Task: estimate the DFT-PBE result for Li₂O₆SbTa [C2/m, monoclinic] (remark: doubtful: it includes the strain energy of another functional's geometry).
Answer: E_f -2.10 eV per atom

In the lab, unstrained Sb2SeTe2 (rhombohedral tetradymite-type, R-3m) shows a highest zone-centre phonon of 168 cm⁻¹ (300 K, polarised micro-Raman).
Q: What does DFT (LDA) give for tetradymite-type Sb₂SeTe₂ ((0001) biaxial strain, ε = -2%) (remark: without LO-TO splitting)?
A: The top zone-centre optical mode is 188 cm⁻¹.

Q: What does DFT-PBE give for PbSe₃Zn₂ [Immm, orthorhombic] (remark: doubtful: it includes the strain energy of another functional's geometry)?
A: The E_f is -0.39 eV per atom.

Task: estimate the DFT-PBEsol result for tetragonal O₃W [P4/ncc, tetragonal] (+3.6% biaxial strain parallel to (001), zero out-of-plane strain) (remark: doubtful).
Answer: harmonic mean of the directional hole effective masses 1.693 m_0

Task: estimate the PET-OMAD-S (machine-learned potential) result for Ge₂N₄Sn [R3m, rhombohedral] (sheared by +1.2% between the [11̄00] and [112̄0] axes).
Answer: E_strained − E_unstrained 0.718 meV atom⁻¹ and shear stress 1.740 GPa

Q: What does DFT-PBE give for Hf₃N₂O₃ [Cmc2₁, orthorhombic]?
A: The atomic volume is 14.3 Å³ per atom.

Q: What does DFT-PBEsol give for Al₂GaSb₃ [Imm2, orthorhombic] (+1.5% axial strain in the [010] direction)?
A: The electron effective mass is 0.16 m_0.

Q: What does DFT-PBEsol give for Si₈TaW₂Zr [C222, orthorhombic] (-2% axial strain in the [100] direction)?
A: The electronic DOS in a window of about ±0.4 eV centered on the Fermi energy is 0.368 states/eV per atom, the E_strained − E_unstrained is 3.247 meV atom⁻¹ and the applied uniaxial stress (σ > 0 for tension) is -3.401 GPa.

Task: estimate the WC result for a free-standing 2D crystal of S₂V (uniaxial strain εxx = +1.5%, x ∥ shortest lattice vector).
Answer: magnetic moment per atom 0.28 Bohr magnetons per atom

Task: estimate the DFT-PBE result for In₃N₇Sc₄ [R3̄m, rhombohedral] (R3̄m atomic arrangement with 29% mixed pairs).
Answer: atomic volume 12.2 Å³ per atom

Task: estimate the LAK result for CdO₃Sn [C2/m, monoclinic] ((001) biaxial strain, ε = -1%) (remark: doubtful).
Answer: harmonic mean of the directional hole effective masses 4.355 m_0

Task: estimate the optB88-vdW result for AsO₈PSc₂ [I4̄m2, tetragonal] (ε = +3% along [100], all other strain components zero) (remark: doubtful).
Answer: electron effective mass 0.87 m_0

As measured, unstrained Mg2O4Si (forsterite, Pnma) has a band gap of 7.8 eV.
Q: What does HSE06+D3(BJ) give for Mg₂O₄Si [P3̄m1, trigonal] ((101̄0) biaxial strain, ε = -1.5%)?
A: The calculated E_gap is 6.74 eV.

Q: What does DFT-PBEsol give for Al₂N₃Y [P3m1, trigonal]?
A: The lowest optical-branch frequency at the BZ center (negative for an imaginary mode) is 76.49 cm⁻¹, the mean high-frequency relative permittivity is 6.156, the directionally averaged long-wavelength refractive index is 2.481 and the double refraction (ne − no) is -0.163.

Experiment gives Pd3Ta (I4/mmm) a volume of 15.01 Å³/atom (diffraction).
Q: What does DFT-r2SCAN give for Pd₃Ta [Pm3̄m, cubic]?
A: The atomic volume is 15.3 Å³ per atom.

Q: What does DFT-PBEsol give for Al₂CuRh [P4/mmm, tetragonal]?
A: The atomic volume is 13.1 Å³ per atom.

Q: What does PBE+D3(BJ) give for HfS₃ [P2₁/m, monoclinic]?
A: The harmonic mean of the directional hole effective masses is 0.663 m_0.

Q: What does DFT-PBE give for Nb4VN5 [P-6m2] (-2% biaxial strain in the (0001) plane)?
A: The calculated E_gap is 0.00 eV.

Task: estimate the DFT (LDA) result for Ge₇Sn [Pmm2, orthorhombic].
Answer: atomic volume 23.2 Å³ per atom

Q: What does HSE06@PBE give for Hg₄Mg₂S₅Se [P3m1, trigonal]?
A: The calculated min. direct gap is 0.956 eV.

Q: What does WC give for Cd2SSe [R3m] (+1.5% biaxial strain in the (0001) plane, other dimensions held)?
A: The harmonic mean of the directional hole effective masses is 0.178 m_0.

Task: estimate the DFT-PBEsol result for Li2HfWO6 [P4/m] (remark: doubtful).
Answer: electron effective mass 0.64 m_0

Q: What does SCAN give for PdPtSi₂ [Pmn2₁, orthorhombic] (+2.4% biaxial strain parallel to (100), zero out-of-plane strain)?
A: The electronic DOS in a window of about ±0.2 eV centered on the Fermi energy is 0.241 states/eV per atom.

Q: What does DFT (LDA) give for Sr2RuSnO6 [P4/mbm]?
A: The electronic DOS in a window of about ±0.4 eV centered on the Fermi energy is 0.372 states/eV per atom, the spin polarization near the Fermi level is -2.01 % and the maximum spin magnetic moment on a single atom is 0.543 μ_B.

Task: estimate the PET-OMat-S (machine-learned potential) result for a free-standing 2D crystal of BCInO (remark: without LO-TO splitting).
Answer: top zone-centre optical mode 771 cm⁻¹

Task: estimate the AM05 result for FeRuSi₄ [P4/mmm, tetragonal].
Answer: E_f -0.39 eV per atom

Task: estimate the rev-vdW-DF2 result for AlB3N4 [Pmm2] (at 4.5 GPa).
Answer: distance from B to its farthest first-shell neighbor 1.495 angstrom and relative volume variation -8.219 %

Task: estimate the HSE06@PBE result for HfO₈SiSn₂ [Cmmm, orthorhombic] (+3% biaxial strain parallel to (001), zero out-of-plane strain).
Answer: calculated E_gap 3.51 eV

Task: estimate the SevenNet-0 (machine-learned potential) result for SrCaCo2O4 [I4/mmm].
Answer: atomic volume 13.1 Å³ per atom

Task: estimate the DFT-PBE result for Ga3Al2As3Sb2 [I-4m2].
Answer: atomic volume 26.2 Å³ per atom

Task: estimate the DFT-PBEsol result for Al₂PSb [P4/mmm, tetragonal] (under an applied pressure of 6 GPa).
Answer: calculated E_gap 0.00 eV

Q: What does PET-MAD-S 1.6+D3(BJ) (machine-learned potential) give for wurtzite CdS ((0001) biaxial strain, ε = -1.6%)?
A: The E_strained − E_unstrained is 3.630 meV atom⁻¹ and the mean in-plane stress σ∥ (positive = tensile) is -1.440 GPa.